Simulation summary

| formula | symmetry | system | method | remark | result | lab value |
|---|---|---|---|---|---|---|
| NbW | Cmmm | at 6 GPa | DFT (PBEsol) | - | volume 16.0 Å³/atom | - |
| Sr3Nb2HfO9 | P-3m1 | - | WC | doubtful: it includes the strain energy of another functional's geometry | formation energy -3.08 eV/atom | - |
| LiAgF2 | R-3m | -3% uniaxial strain along [1-100], other dimensions held | PBE+D3(BJ) | - | mean electron effective mass 1.05 m_e | - |
| CoNi₃Pt₈ | Pm3̄m | - | LAK | - | density of states within about 0.4 eV of the Fermi level 0.649 states/eV per atom; spin polarisation near the Fermi level -59.65 %; largest spin moment on one atom 2.455 μB | - |
| ordered GeS₀.₅Se₀.₅ | Pmmn | - | B3PW91 | doubtful: the step to a band edge, which was taken from another method's bands, may not hold here | calculated smallest direct gap 1.136 eV | GeS0.5Se0.5 (alloy, Pnma): smallest direct gap 1.38 eV (polarised absorption and photoreflectance) |
| ErAuSn | F-43m | - | DFT (PBE) | - | density 10.30 g/cm³; mean distance to the nearest neighbour 2.935 Å; lattice constant a 6.777 Å; mean distance from the Er site to its 4 nearest neighbours 2.935 Å | a = 6.606 Å (diffraction) |
| AuAg₈In₂Sb | Amm2 | -1.6% biaxial strain in the (001) plane | DFT (PBEsol) | - | volume 18.1 Å³/atom | - |
| Ti3TaSi4 | Pmmm | - | DFT (PBE) | without LO-TO splitting | highest zone-center phonon frequency 387 cm-1 | - |
| PtSTe | P3m1 | - | LDA (VWN) | doubtful | mean Fermi velocity 4.626 10⁵ m/s | - |
| HfSTe | - | two-dimensional (2D) nanosheet, +2.25% biaxial strain in its plane | DFT (PBEsol) | without LO-TO splitting | highest zone-center phonon frequency 292 cm-1 | - |
| ScHS₂ | Cmc2₁ | +0.5% biaxial strain in the (010) plane | PBE+D3(BJ) | - | volume 19.0 Å³/atom | - |
| VPtNi | Pmmm | +3% biaxial strain in the (001) plane | DFT (PBE) | - | density of states within about 0.2 eV of the Fermi level 0.893 states/eV per atom | - |
| CuZnNI | R3m | - | DFT (PBE) | - | volume 18.0 Å³/atom | - |
| LiNCO | R3m | - | DFT-LDA | - | volume 9.9 Å³/atom | - |
| SnReSe₄ | P6̄m2 | - | rev-vdW-DF2 | - | density of states within about 0.2 eV of the Fermi level 0.571 states/eV per atom | - |
| NaAu₅ | P6/mmm | - | r2SCAN meta-GGA | - | density of states within about 0.2 eV of the Fermi level 0.194 states/eV per atom | - |
| K₄PbI₆ | Pbam | - | DFT (PBEsol) | - | volume 40.6 Å³/atom | - |
| HfO2 | Pca21 | +3% uniaxial strain along [100] | CHGNet 0.3.0+D3(BJ) (machine-learned potential) | - | volume 11.3 Å³/atom | unstrained HfO2 (P21/c): volume 11.53 Å³/atom (diffraction) |
| Eu₂Ag₅Al₅ | Pmmm | - | PBE+U | - | formation energy -0.29 eV/atom | - |
| SnGe | P3m1 | - | DFT (PBEsol) | - | volume 28.6 Å³/atom | - |
| 15R-ZnS | R3m | started as R3m (form 2) | r2SCAN meta-GGA | - | formation energy -0.98 eV/atom | ZnS (phase not stated): formation enthalpy -205.6 kJ/mol, or -1.065 eV/atom (298 K) |
| NbW₂Si₆ | Fmmm | +2% uniaxial strain along [001] | DFT (PBE) | - | density of states within about 0.2 eV of the Fermi level 0.271 states/eV per atom | - |
| LiRhAl₂ | Fm3̄m | -1% biaxial strain in the (001) plane | DFT (PBEsol) | - | density of states within about 0.2 eV of the Fermi level 0.364 states/eV per atom; mean Fermi velocity 8.145 10⁵ m/s; energy relative to the unstrained cell 1.098 meV/atom; mean in-plane stress, positive in tension -1.248 GPa | - |
| YTaO₄ | Cmmm | on the lattice of ScTaO4 | HSE06 hybrid DFT | - | calculated smallest direct gap 4.455 eV | unstrained YTaO4 (C2/c): optical gap 5.0 eV (single crystal, absorption edge from Tauc plots of polarized transmittance) |
| Na₂ZnTaO₄ | P6̄m2 | - | SevenNet-l3i5 (machine-learned potential) | without LO-TO splitting | highest zone-center phonon frequency 806 cm-1 | - |
| SnSi₂O₆ | C222 | -1.6% biaxial strain in the (001) plane | DFT (PBEsol) | - | lattice constant a 5.133 Å; lattice constant b 9.401 Å; lattice constant c 5.997 Å; density 3.109 g/cm³; mean distance to the nearest neighbour 1.651 Å; shortest distance from Sn to its first shell of neighbours 1.926 Å | - |
| NiSb2 | Pnnm | -0.8% biaxial strain in the (010) plane | PET-MAD-S 1.6 (machine-learned potential) | - | lowest optical phonon at the zone centre (negative if imaginary) 85.64 cm⁻¹ | - |
| CoPtNi | Imm2 | +1% biaxial strain in the (001) plane | DFT (PBE) | - | lattice constant a 2.679 Å; lattice constant b 3.667 Å; lattice constant c 7.811 Å; density 13.53 g/cm³; mean distance to the nearest neighbour 2.573 Å; shortest distance from Pt to its first shell of neighbours 2.569 Å | - |
| K₄PtNiH₄ | P4/mmm | -2% uniaxial strain along [110] | MACE-MPA-0+D3(BJ) (machine-learned potential) | - | volume 19.4 Å³/atom | - |
| Co3NiSi8 | Pmmm | - | GFN1-xTB (tight binding) | - | volume 13.9 Å³/atom | - |
| LaY4N5 | R-3m | +2% biaxial strain in the (0001) plane | DFT-LDA | doubtful: the gap is so narrow that the bands may be crossed or inverted | calculated band gap 0.10 eV | - |
| Se | P3₁21 | - | r2SCAN+D4 | doubtful: it relaxed to a cell whose proportions differ from the given one's by over 8% | elastic constant C33 86.88 GPa; elastic constant C44 19.74 GPa; Poisson's ratio (Hill average) 0.266; longitudinal speed of sound in a polycrystal 2.572 km/s; transverse speed of sound in a polycrystal 1.452 km/s; elastic Debye temperature 159.2 K | C33 83.6 GPa (single crystal), C44 14.9 GPa (hexagonal, single crystal, 300 K), Poisson's ratio 0.27, longitudinal speed of sound 3350 m/s (293 K), Debye temperature 151 K (trigonal, measured at about half the Debye temperature); Se (amorphous): transverse speed of sound 0.96 km/s (290 K) |